Computed values

C6H4F8N2O6 (space group No. 2), -1% uniaxial strain along [100] / r²SCAN+rVV10 / average volume per atom: 10.1 Å³/atom; vs expt.: unstrained C6H4F8N2O6 (P-1): volume = 11.69 Å³/atom (293 K, diffraction)